Simulation summary

According to PET-OMat-S (machine-learned potential), TiV2WN4 (Pmm2) (biaxially strained by +1.6% in the (001) plane) has a volume of 10 Å³/atom.
At the PBE+D3(BJ) level, α-SnO (P4/nmm) (+2.4% uniaxial deformation along [001], cell otherwise fixed) shows a lowest optical phonon at the zone centre (negative if imaginary) of 109.4 cm⁻¹.
According to r²SCAN+D3(BJ), TiSnTaS6 (P3m1) (biaxially strained by +2% in the (0001) plane) has a lattice constant a of 3.551 Å, a lattice constant c of 17.34 Å, a density of 4.733 g/cm³, a mean distance to the nearest neighbour of 2.498 Å, a shortest distance from S to its first shell of neighbours of 2.452 Å and a longest distance from S to its first shell of neighbours of 2.542 Å.
According to HSE06@PBE, Mo2Se3Te (P-6m2) (P3m1 order with 15% unlike pairs) has a theoretical band gap of 0.8 eV. In the lab, Mo2Se3Te (alloy, P63/mmc) shows an optical gap of 1.42 eV (1 layer, photoluminescence peak).
At the PBEsol level, Li2ZnO2 (P-3m1) shows a theoretical band gap of 3.0 eV.
At the HSE06@PBE level, MgGeNP (P3m1) shows a theoretical band gap of 2.2 eV.
According to LAK, ordered Si0.75Ge0.25O2 (P2) has a hole mass (harmonic mean over directions) of 1.079 m_e.
At the LDA level, NaSbF6 (Fm-3m) shows a volume of 17 Å³/atom. In experiments on it, the volume is 17.13 Å³/atom (diffraction).
At the RPBE level, MgZnSnGeO6 (R3) shows a mean electron effective mass of 0.26 m_e.
At the rSCAN level, Cr2AlTaSe6 (R3) shows a density of states within about 0.2 eV of the Fermi level of 0.295 states/eV per atom, a spin polarisation near the Fermi level of -42.66 % and a largest spin moment on one atom of 2.882 μB.
According to rigid-ion Morse (force field), ZnO (F-43m) (-0.8% strain applied along the [111] axis) has a volume of 12 Å³/atom. In the lab, unstrained ZnO (P63mc) shows a volume of 11.90 Å³/atom (298 K, diffraction).
At the MACE-MPA-0 (machine-learned potential) level, HfZrNb2O8 (Pm) shows a volume of 11 Å³/atom.
According to LDA, NbWCN (Fdd2) has a volume of 10 Å³/atom.
According to Tersoff (force field), Si has a bulk modulus of 98 GPa. When it is measured, the bulk modulus is 98.8 GPa (isothermal).
According to GW (G₀W₀@PBE), cubic KNbO3 (-1.2% strain applied along the [111] axis) has a theoretical smallest direct gap of 3.037 eV.
According to EAM (force field), CoAgCu6 (P4/mmm) has a volume of 13 Å³/atom.